First-principles data

When CeOPTc (P4/nmm, tetragonal) is calculated with r2SCAN, the shortest Ce–O bond length is 2.34 angstrom and the shortest Tc–P bond length is 2.36 angstrom.

When CuLa2O6Ru (P-1, triclinic) is calculated with r²SCAN+U, the La 5d PDOS per atom integrated over occupied states is 1.1, the occupied La 5d band center relative to the valence band maximum is -4.36 eV, the La 4f PDOS per atom integrated over occupied states is 0.2, the occupied La 4f band center relative to the valence band maximum is -3.43 eV, the Cu 3d PDOS per atom integrated over occupied states is 9.3 and the occupied Cu 3d band center relative to the valence band maximum is -4.23 eV.

We ran r2SCAN on Ca2AlVO6 (P21/c) and found that its splitting of the top two valence bands is 0.00 eV.

When BaCaMnTe3 (Cmcm, orthorhombic) is calculated with r²SCAN+rVV10, the size of the spin moment per manganese atom with spin-orbit interaction included is 4.28 μB.

We ran r2SCAN on CHfSeZr (P-3m1, trigonal) and found that its Fermi-level DOS projected onto Hf 5d orbitals (per eV per Hf atom) is 0.25, its Fermi-level DOS projected onto Zr 4d orbitals (per eV per Zr atom) is 0.35, its Fermi-level DOS projected onto C 2p orbitals (per eV per C atom) is 0.028 and its Fermi-level DOS projected onto Se 4p orbitals (per eV per Se atom) is 0.023.

When AlCa2Zn (Amm2, orthorhombic) is calculated with r2SCAN, the absolute value of the nuclear quadrupole coupling constant of aluminum is 10.1 MHz and the highest NQR transition frequency for Al is 2.87 MHz.

We ran r²SCAN+U on La2CuNiO6 (R-3) and found that its mean atoms-in-molecules (AIM) basin volume for La is 17.1 Å^3, its mean atoms-in-molecules (AIM) basin volume for Cu is 7.5 Å^3, its mean atoms-in-molecules (AIM) basin volume for Ni is 6.9 Å^3 and its mean atoms-in-molecules (AIM) basin volume for O is 11.0 Å^3.

When NbSiZr (I4/mmm, tetragonal) is calculated with r2SCAN, the plasma frequency ωp is 4.49 eV, the RMS Fermi velocity is 5.58 ×10⁵ m/s, the resistivity–mean free path product (ρλ) is 14.4 ×10⁻¹⁶ Ω m², the lowest plasma frequency ωp is 3.51 eV, the ωp,max is 4.91 eV and the electrical resistivity times electron mean free path (ρ·λ) for transport along the best axis is 12.5 ×10⁻¹⁶ Ω m².

When BrF2In (C2/m, monoclinic) is calculated with r²SCAN + SOC, the valence-band spin splitting is 0.00 meV, the α (VB spin splitting) is 0.00 eV Å, the spin-splitting energy ΔE (CB) is 0.00 meV and the conduction band spin splitting parameter αc is 0.00 eV Å.

We ran r²SCAN+rVV10 on Sb4SnTe7 (P21/m, monoclinic) and found that its E_hull is 35 meV atom⁻¹, its cohesive energy Ec is 2.80 eV atom⁻¹, its density is 6.09 g/cm³ and its formation energy with SOC is -0.114 eV atom⁻¹. As measured, Sb4SnTe7 (P-3m1) has a formation enthalpy of -202.4 kJ/mol (powder, 298 K, EMF of concentration cells).

When 3R-tantalum disulfide (R3m, rhombohedral) is calculated with HSE06, the largest principal hole effective mass is 5.7 m0, the hole DOS mass mdh is 4.0 m0 and the 300 K effective density of valence-band states NV is 2e+20 per cm³.

When CCuHf3 (Cmcm, orthorhombic) is calculated with r2SCAN, the interband imaginary permittivity ε″ at 3 eV is 8.1 and the interband imaginary permittivity ε″ at 5 eV is 7.8.

We ran r2SCAN on LiRhSnO4 (Imma) and found that its hole effective mass along a is 3.1 m0, its hole effective mass along the b axis is 4.8 m0 and its hole effective mass along c is 5.8 m0.

We ran r²SCAN+U on F6NbV (P-1, triclinic) and found that its spontaneous magnetization is 0.40 T.

When Bi2CeRb3S6 (C2/m, monoclinic) is calculated with r²SCAN+rVV10 shifted to the HSE06 gap, the direct absorption edge (α = 1 μm⁻¹) is 4.83 eV, the calculated absorption edge offset above Eg is 1.91 eV, the direct absorption edge (α = 10 μm⁻¹) is 5.02 eV, the direct contribution to the absorption coefficient at 589 nm is 0.00 per μm and the theoretical maximum power conversion efficiency of a 0.5 μm thick solar cell from direct absorption is 1.5 %.

We ran r2SCAN on Ba3O6RhSr (R-3c, rhombohedral) and found that its calculated bandgap is 0.1 eV.

When RuScZr (Cmcm, orthorhombic) is calculated with r2SCAN, the average partial charge on scandium by Bader partitioning is 1.48 e, the average partial charge on zirconium by Bader partitioning is 0.49 e and the average partial charge on ruthenium by Bader partitioning is -1.97 e.

We ran r²SCAN+rVV10 on La4MnSe7 (Cm, monoclinic) and found that its formation energy from the elements is -2.0 eV atom⁻¹.

When BaAuGa2 (R-3m) is calculated with r2SCAN, the colour parameter L* is 74, the CIELAB red-green coordinate a* is 2, the color parameter b* is 10 and the C*ab is 10.

When Hf3In2Zr3 (Pmmm, orthorhombic) is calculated with r2SCAN, the closest Hf–Hf contact distance is 3.13 angstrom, the shortest Hf–Zr bond length is 3.13 angstrom, the shortest Zr–In bond length is 3.13 angstrom and the closest Zr–Zr contact distance is 3.14 angstrom.

We ran r²SCAN+rVV10 on HgI2O2Sr2 (C2/m, monoclinic) and found that its me* (DOS) is 0.44 m0, its conduction band effective density of states Nc at room temperature is 7.3e+18 per cm³, its gap to the next-higher conduction band is 1.65 eV, its hole mass is 1.0 m0, its hole DOS mass mdh is 1.6 m0 and its 300 K effective density of valence-band states NV is 5.1e+19 per cm³.

When KPaPbS4 (Imma, orthorhombic) is calculated with r²SCAN+rVV10 shifted to the HSE06 gap, the calculated absorption edge offset above Eg is 0.33 eV, the direct absorption edge (α = 10 μm⁻¹) is 3.11 eV, the direct contribution to the absorption coefficient at 589 nm is 0.00 per μm and the theoretical maximum power conversion efficiency of a 0.5 μm thick solar cell from direct absorption is 5.9 %.

When Br5FRb2U (Cm, monoclinic) is calculated with r²SCAN+U, the electron mass 9° off the a-axis is 12 m0, the me* at 9° from the ab-plane normal is 16 m0 and the electron mass parallel to the b-axis is 26 m0.

We ran r2SCAN on Al3Ga5La2 (Ibam, orthorhombic) and found that its formation energy from the elements is -0.5 eV atom⁻¹.

We ran r²SCAN+rVV10 shifted to the HSE06 gap on Cs2Ho2PuS6 (C2/m, monoclinic) and found that its long-wavelength refractive index is 2.14, its electronic dielectric constant is 4.58, its refractive index at 589 nm is 2.27, its zero-frequency electronic birefringence Δn(0) is 0.179, its birefringence at a wavelength of 589 nm is 0.278 and its direct absorption edge (α = 1 μm⁻¹) is 2.26 eV.

When Rb3TlTh2S6 (C2/m) is calculated with r²SCAN+rVV10 shifted to the HSE06 gap, the n(589 nm) at 32° from c is 2.23, the RI at 589 nm (along b) is 2.39 and the n (λ = 589 nm, E at 47° to a) is 2.47.

When Ba3Cl8Pb (I4/mmm, tetragonal) is calculated with r²SCAN+rVV10, the occupied Cl 3p band center relative to the valence band maximum is -1.16 eV.

When K4MgSn2Zn (C2/m, monoclinic) is calculated with r2SCAN, the cell volume per atom is 37 Å³ per atom.

We ran r2SCAN on AuRhZr (I4mm, tetragonal) and found that its volume-normalized absorption cross section of a small nanosphere in water (400–700 nm) is 7.2 μm²/μm³ and its volume-normalized absorption cross section of a small nanosphere in water (700–1350 nm) is 7.2 μm²/μm³.

We ran r²SCAN+rVV10 on the 57Fe nuclear gamma resonance (NGR) spectrum of C6FeKN3O3 (R-3, rhombohedral) and found that its Fe isomer shift δ (vs. α-Fe) is -0.31 mm/s, its quadrupole splitting ΔEQ of Fe is -0.13 mm/s, its principal component of the electric field gradient at the iron site is -0.79 ×10²¹ V/m² and its quadrupole asymmetry parameter for iron is 0.00.

When AlFe8Y3 (R3m, rhombohedral) is calculated with r2SCAN, the elastic stiffness constant C11 is 167 GPa, the elastic stiffness constant C12 is 61.5 GPa, the elastic stiffness constant C13 is 55.2 GPa, the elastic stiffness constant C33 is 192 GPa, the elastic stiffness constant C44 is 39.2 GPa and the elastic stiffness constant C14 is -6.9 GPa.

When Ba2Ca5Sr5 (C2/m, monoclinic) is calculated with r2SCAN, the formation energy from the elements is 0.0 eV atom⁻¹.